r2SCAN gives NiCu₆Zn₅ (Immm) a density of states at the Fermi level of 0.29 per eV per atom.
r2SCAN predicts that Li₂BaPH (Cmcm) has a H quadrupolar coupling magnitude of 0.0075 MHz and a maximum hydrogen nuclear quadrupole resonance (NQR) frequency of 0.0065 MHz.
r2SCAN predicts that Ca₅Ge₂As₆ (Pbam) has a mean Bader basin volume V_Bader of Ca of 14.3 Å³, a mean Bader basin volume V_Bader of Ge of 19.5 Å³ and a mean Bader basin volume V_Bader of As of 34.4 Å³.
r2SCAN+rVV10 predicts that TlMnScSe₃ (Cmcm) has a hole effective mass along the b axis of 0.74 m_0, a hole effective mass along [100] of 1.1 m_0 and a mh* (∥ c) of 1.5 m_0.
r2SCAN gives MgTi3Pt4 (Pmma) a density of states at the Fermi level of 0.55 per eV per atom.
r2SCAN gives Ba4Bi3O11 (Amm2) an average net Bader charge per Ba atom of 1.62 e, an average net Bader charge per Bi atom of 2.38 e and an average net Bader charge per O atom of -1.24 e.
r2SCAN gives La₂Ni₄PdGe₃ (P4̄m2) a real part of the dielectric function at 633 nm of -4.3 and an imaginary dielectric function ε2(633 nm) of 17.
r2SCAN+U predicts that CoF2 (Fm-3m) has a max. atomic-sphere spin moment ms of 2.71 μB. In the lab, CoF2 (P42/mnm) shows an ordered moment of 2.57 μB (for Co, at a low temperature).
r2SCAN gives Na₃LiRu₂O₆ (C2/m) a hole effective mass along the b axis of 10 m_0 and a hole effective mass at 5° from the a axis of 26 m_0.
r2SCAN+rVV10 predicts that C₁₈H₁₃Br₂Cl (C2) has a conduction-band effective mass of 6.10 m_0.
r2SCAN+rVV10 gives C₄H₁₃NO₆P₂Zn (P1̄) a mean Bader basin volume V_Bader of N of 15.9 Å³, a mean Bader basin volume V_Bader of H of 4.9 Å³, a mean Bader basin volume V_Bader of Zn of 10.3 Å³, a mean Bader basin volume V_Bader of C of 9.4 Å³, a mean Bader basin volume V_Bader of P of 3.4 Å³ and a mean Bader basin volume V_Bader of O of 16.8 Å³.
r2SCAN gives HfNbNiP (P2₁/m) (remark: metallic, and in good metals electrons carry most of the heat) a ratio of bulk to shear moduli (K/G) of 1.84, a longitudinal sound velocity of 5.89 km/s, a shear wave velocity of 3.31 km/s, an average sound velocity of 3.68 km/s, a Debye temperature θD of 442 K and a lower limit of lattice thermal conductivity of 1.1 W m⁻¹ K⁻¹.